Calculated properties

When PbZrO2Se (P4mm) (-1% biaxial strain in the (100) plane) is calculated with PBE0@PBE, the theoretical bandgap energy is 3.61 eV.

We ran HSE06 on WSe3 (P4/ncc) and found that its theoretical bandgap energy is 1.08 eV.

When the sodium lanthanum neodymium oxide Na₂LaNdO₄ (I-4m2) (uniaxial [110] strain of +1%) is calculated with PBEsol, the mean strain normal to the load axis is -0.342 %.

We ran LDA on HfZrSi₂O₈ (I-4m2) (under biaxial strain of +3% in the (001) plane, other dimensions fixed) and found that its average nearest-neighbor distance ⟨d_NN⟩ is 1.728 angstrom, its min. Zr–1NN distance is 2.185 angstrom and its maximum first-shell bond length around zirconium is 2.248 angstrom.

We ran AM05 on 15R-SiC (-1% (0001) biaxial strain) and found that its electron effective mass is 0.35 m0. In experiments on unstrained SiC (15R, R3m), the electron mass is 1 m_e.

We ran PBE+U on TiSn₂SiO₈ (P3m1) (under 2 GPa) and found that its harmonic mean of the directional hole effective masses is 3.040 m0.

When Sn₃PbSe₂Te₂ (I4/mmm) (+1.5% (001) biaxial strain) is calculated with MACE-MPA-0 (machine-learned potential), the volume per atom is 31.8 Å^3/atom.

We ran r2SCAN on Ti₂GeSi₃ (C222) (remark: doubtful: the average over energy may be far from the value at the Fermi level itself, and can even change the other way) and found that its density of states within about 0.4 eV of the Fermi energy is 0.333 states/eV per atom.

We ran PBE on the gallium scandium nitride GaSc₂N₃ (P-3m1) and found that its enthalpy of formation is -1.25 eV/atom.

We ran r2SCAN on the magnesium nickel oxide MgNi₅O₈ (F-43m) and found that its maximum atom-resolved spin moment is 1.750 μ_B.

We ran PBE+U on the lithium gadolinium bromide Li₃GdBr₆ (C2/c) and found that its maximum atom-resolved spin moment is 6.860 μ_B.

When HfSnSSe3 (P3m1) (+2% biaxial strain in the (0001) plane, other dimensions held) is calculated with r2SCAN+D3(BJ), the theoretical direct band gap is 1.536 eV.

When Cs₂ClBr (P4/mmm) (+1.2% (001) biaxial strain) is calculated with PBEsol, the out-of-plane strain ε_⊥ for the (001) orientation is -0.569 %.

We ran PBE on the niobium arsenide NbAs (I4₁md) (-2.4% (001) biaxial strain) and found that its volume per atom is 17.3 Å^3/atom. When unstrained NbAs (I41md) is measured, the volume is 17.39 Å³/atom (diffraction).

When InGaZnO4 (R3m) (+0.5% uniaxial strain along [11-20]) is calculated with SevenNet-l3i5 (machine-learned potential), the E(ε) − E(0) is 0.133 meV/atom and the longitudinal stress in uniaxial tension (+) or compression (−) is 0.698 GPa.

We ran revPBE on the zirconium sulfide ZrS (P4/nmm) (-0.75% (001) biaxial strain) and found that its density of states within about 0.2 eV of the Fermi energy is 0.716 states/eV per atom, its E(ε) − E(0) is 1.841 meV/atom and its avg. in-plane stress (+ = tension) is -2.105 GPa.

When the strontium tin iron oxide Sr₂SnFeO₆ (Fm-3m) is calculated with r2SCAN (remark: doubtful), the density of states within about 0.2 eV of the Fermi energy is 0.137 states/eV per atom, the spin polarisation of the electronic states near the Fermi level is 100 % and the maximum atom-resolved spin moment is 3.481 μ_B.

When the magnesium cadmium telluride MgCdTe₂ (R3m) (in the unit cell of MgZnTe₂) is calculated with SevenNet-l3i5 (machine-learned potential) (remark: without LO-TO splitting), the highest Γ-point phonon frequency is 277 1/cm.

We ran rev-vdW-DF2 on HfPdSe4 (P2/m) and found that its min. Pd–1NN distance is 2.551 angstrom and its maximum first-shell bond length around palladium is 2.612 angstrom.

When the hafnium zirconium oxide HfZrO₄ (I4₁/a) is calculated with SevenNet-l3i5 (machine-learned potential), the total energy with respect to the I-4m2 structure is 41.85 meV/atom.

When zincblende CdS (under 8 GPa) is calculated with r2SCAN+D3(BJ), the theoretical direct band gap is 1.758 eV. As measured, CdS (sphalerite, F-43m) at ambient pressure has a band gap of 2.42 eV (298 K).

When the yttrium gallium nitride YGa₃N₄ (Pm) is calculated with HSE06@PBE, the theoretical bandgap energy is 2.31 eV.

We ran PBE on Ga3Al3Sb3Bi2As (Cm) (at 4.5 GPa) (remark: doubtful) and found that its electron effective mass is 0.03 m0.

When the copper scandium aluminum oxide Cu₂ScAlO₄ (P-3m1) is calculated with SevenNet-0 (machine-learned potential), the volume per atom is 11.6 Å^3/atom.